AgCu3 (I4/mmm, #139); HSE06; atomic volume 13.5 Å^3/atom
C15 Cr2Ti, ε_biax = +1.5% in the (001) plane; r²SCAN; atomic volume 13.4 Å^3/atom; vs measured: unstrained Cr2Ti (P63/mmc): volume = 14.05 Å³/atom (diffraction)
MgBaO2 (P4/nmm, #129); optB88-vdW; atomic volume 15.2 Å^3/atom
Ag2Ti (P6/mmm, #191); EAM (force field); atomic volume 17.8 Å^3/atom
AgTaWMo (Pmmm); HSEsol; atomic volume 16.1 Å^3/atom
AlIn2NAs2 (P3m1, #156); MS0; atomic volume 21.9 Å^3/atom
Pb2HfGeO8 (Pmmm, #47); PET-MAD-S 1.6 (machine-learned potential); atomic volume 12.5 Å^3/atom
Al5N3O3 (Pmm2); SevenNet-0 (machine-learned potential); atomic volume 11.7 Å^3/atom
Al3PtLa2 (R-3m, #166); r2SCAN-L; atomic volume 21.1 Å^3/atom
SnTiS2Se2 (P-3m1, #164), at a pressure of 6 GPa; r2SCAN+D3(BJ)+SOC; atomic volume 20.0 Å^3/atom
InZr4O2S (P-6m2, #187); r2SCAN+D3(BJ)-ATM; atomic volume 15.8 Å^3/atom
WTaC (Cm, #8); PET-OMat-S (machine-learned potential); atomic volume 13.3 Å^3/atom
Sn3FeTi2 (Cmmm, #65); r²SCAN (remark: not the ground state; doubtful); atomic volume 21.4 Å^3/atom
BiSb3Te4I4 (P3m1); rVV10; atomic volume 37.7 Å^3/atom
ScRbGeCl6 (P312, #149), ε_biax = -2.25% in the (10-10) plane; PBEsol; atomic volume 30.1 Å^3/atom
TiSi5Mo2Ru4 (I4/mmm); r2SCAN+SOC; atomic volume 13.1 Å^3/atom
HfTi2GeO8 (Pmmm); r²SCAN; atomic volume 10.7 Å^3/atom
Sn2GeSiO8 (Cmmm); r2SCAN+rVV10; atomic volume 10.2 Å^3/atom
PbFe2O4 spinel; HSE06 (remark: not the ground state); atomic volume 13.0 Å^3/atom
Ge2S3Te (Pmn21); rev-vdW-DF2 (remark: doubtful: it relaxed to a cell whose proportions differ from the given one's by over 8%); atomic volume 23.0 Å^3/atom
Hf2TaCN (R3m); r²SCAN; atomic volume 13.6 Å^3/atom
Ag4KCsRb2Se4 (C2/m, #12); PET-OMat-S (machine-learned potential); atomic volume 31.2 Å^3/atom
In4NP3 (Pmm2); PBEsol; atomic volume 22.5 Å^3/atom
LaW2Si2C (P4/mmm); OFR2; atomic volume 16.2 Å^3/atom
NiCuIn (Imma); PBEsol; atomic volume 16.2 Å^3/atom
Cr2SrF6 (P-31m, #162); PBEsol; atomic volume 14.7 Å^3/atom
ordered Zr0.5Ti0.5Si (P2_1/m, #11); HSE06; atomic volume 16.1 Å^3/atom
AlBN2 (R3m, #160); PBEsol; atomic volume 8.2 Å^3/atom
L12 PtPd3 (Pm-3m), -1% biaxial strain in the (001) plane; optB86b-vdW; atomic volume 14.9 Å^3/atom
ordered YSe0.5S0.5 (R3m, #160); PBEsol; atomic volume 21.9 Å^3/atom
Hf3O (R-3c); LDA; atomic volume 16.2 Å^3/atom
InZn2Sn (Fm-3m); PBEsol; atomic volume 20.6 Å^3/atom